Simulation summary

At the GFN1-xTB (tight binding) level, ordered Ga₁.₅Al₀.₅O₃ (Cm) (-1% uniaxial strain parallel to [001]) shows a volume per atom of 11 Å³/atom.
According to SevenNet-0 (machine-learned potential), TiRu (R3̄m) has a volume per atom of 16 Å³/atom. Experiment gives TiRu (Pm-3m) a volume of 14.42 Å³/atom (diffraction).
According to PET-OMAD-S (machine-learned potential), ZrO2 (P42/nmc) has a volume per atom of 11 Å³/atom. Measurements on ZrO2 (P42/nmc) find a volume of 11.16 Å³/atom (diffraction).
At the GGA-PBE level, Al4As3Sb (R3m) shows a volume per atom of 25 Å³/atom.
According to vdW-DF, HfWO₅ (Cc) has a volume per atom of 13 Å³/atom.
At the r²SCAN level, Pb₃ZrTi₂O₉ (Pmm2) (+1% isotropic strain within the (001) plane) shows a volume per atom of 14 Å³/atom.
According to GGA-PBE, GdY₂O₄Cl (P4/mmm) (pressurized to 3 GPa) has a volume per atom of 17 Å³/atom.
According to GGA-PBEsol, IrCoNiSi₆ (Imm2) has a volume per atom of 14 Å³/atom.
According to SevenNet-l3i5 (machine-learned potential), Sc₂AgCuCl₈ (P4̄) has a volume per atom of 30 Å³/atom.
According to DFT-LDA, ZnPbO2 (P4mm) (remark: doubtful: it relaxed to a cell whose proportions differ from the given one's by over 8%) has a volume per atom of 15 Å³/atom.
According to GGA-PBE, RuCoSi₄ (R3̄m) (pressurized to 2 GPa) has a volume per atom of 14 Å³/atom.
At the SevenNet-0 (machine-learned potential) level, InGa2N3 (Cm) (+1% biaxial strain in the (100) plane) shows a volume per atom of 13 Å³/atom.
At the r²SCAN level, Nb₃WO₈ (Cmmm) shows a volume per atom of 12 Å³/atom.
At the GGA-PBEsol level, Al₃AgSn (Cm) shows a volume per atom of 19 Å³/atom.
At the PET-OMat-S (machine-learned potential) level, Sr₂ZrSnO₆ (P4/m) (+0.5% isotropic strain within the (110) plane) shows a volume per atom of 14 Å³/atom.
According to EAM (force field), TaAl (P6̄m2) (remark: doubtful: it relaxed to a cell whose proportions differ from the given one's by over 8%) has a volume per atom of 18 Å³/atom.